HfRh<sub>5</sub> intermetallic [Cmmm] was studied in r2SCAN, where its volume per atom equals 14.6 A^3/atom.
La<sub>3</sub>RuSn intermetallic [Pm-3m] was studied in PBEsol, where its volume per atom equals 30.9 A^3/atom.
Within PET-OMAD-S (machine-learned potential), GeSi<sub>2</sub>O<sub>6</sub> [C222] (+1.6% biaxial strain in the (001) plane) is found to have a volume per atom of 14.8 A^3/atom.
Within r²SCAN+rVV10, Ti6CO2 [P-31m] is found to have a volume per atom of 12.3 A^3/atom.
Within PET-OMat-S (machine-learned potential), ordered LaP<sub>0.8</sub>Sb<sub>0.2</sub> [C2/m] (+0.5% biaxial strain in the (001) plane) is found to have a volume per atom of 29.2 A^3/atom.
Pb2CdSn2S5 [R-3m] was studied in r2SCAN, where its volume per atom equals 24.5 A^3/atom.
wurtzite MgSe (-0.75% uniaxial strain along [1-100]) was studied in PET-MAD-S 1.6 (machine-learned potential), where its volume per atom equals 26.3 A^3/atom.
Within r2SCAN, potassium rhodium selenide (KRhSe<sub>2</sub>) [R-3m] is found to have a volume per atom of 22.9 A^3/atom.
monoclinic Cu₄PbSiS₄Se₂ [Cm] (-2.4% (001) biaxial strain) was studied in PBEsol, where its volume per atom equals 19.3 A^3/atom.
Within PBEsol, Ru2Ir9Co [P4/mmm] (-2.4% biaxial strain in the (001) plane) is found to have a volume per atom of 13.3 A^3/atom.
Within SevenNet-l3i5+D3(BJ) (machine-learned potential), COSe [R3m] (+4.5% biaxial strain in the (10-10) plane) is found to have a volume per atom of 28.2 A^3/atom.
Within SevenNet-l3i5 (machine-learned potential), AgC<sub>2</sub>N<sub>3</sub> [Pnma] (+3% biaxial strain in the (001) plane) (remark: doubtful: it relaxed to a cell whose proportions differ from the given one's by over 8%) is found to have a volume per atom of 18.8 A^3/atom. In the lab, unstrained AgC2N3 (Pnma) shows a volume of 14.53 Å³/atom (diffraction).